PBE0-1/3 run on K₄SeSO₆ (P3m1) finished: calculated band gap Eg = 7.25 eV
r2SCAN+D3(BJ)-ATM run on Rb2CdF4 (I4/mmm), -0.8% biaxial strain in the (001) plane finished: calculated band gap Eg = 4.57 eV
r2SCAN+D3(BJ)+SOC run on Al₃Sr₂ (Fdd2), same cell size and shape as Ca₂Al₃ finished: calculated band gap Eg = 0.00 eV
HSE06 run on ordered MgS₀.₈Se₀.₂ (R3m) finished: calculated band gap Eg = 3.73 eV
HSE06 run on ScGeSbSe₄ (R3m) finished: calculated band gap Eg = 0.46 eV
HSE06 run on magnesium silicofluoride (Fm3̄m) finished: calculated band gap Eg = 10.00 eV
HSE06 run on Ga₆SbAs₅ (Cm) finished: calculated band gap Eg = 0.71 eV
HSE06 run on PbSTe (P63mc), on the lattice of SnSTe finished: calculated band gap Eg = 0.00 eV
r2SCAN-L run on Sc₂SiSe (R3̄m) finished: calculated band gap Eg = 0.00 eV
DD-RSH-CAM run on gallium sesquitelluride (Cc) finished: calculated band gap Eg = 1.44 eV [experiment: Ga2Te3 (F-43m): band gap 1.1 eV (298 K)]
r2SCAN run on Cu₃RhMg₄ (P4/mmm) finished: calculated band gap Eg = 0.00 eV
r2SCAN run on BeCdGe2As4 (I-4) finished: calculated band gap Eg = 0.64 eV
PBE0 run on Cu2CdSiSSe3 (Cm), -1.6% uniaxial strain along [100] finished: calculated band gap Eg = 2.39 eV
DD-RSH-CAM run on ZnYAsS (R3̄m) finished: calculated band gap Eg = 1.09 eV
r2SCAN0+SOC run on CsRbH2Br4 (I422), on the lattice of CsRbH2Cl4 finished: calculated band gap Eg = 6.66 eV
v2-sregTM run on ordered Cd₀.₂₅Mg₀.₇₅Te (Pmm2) finished: calculated band gap Eg = 2.26 eV [experiment: Cd0.25Mg0.75Te (alloy, F-43m): band gap 2.8 eV (film)]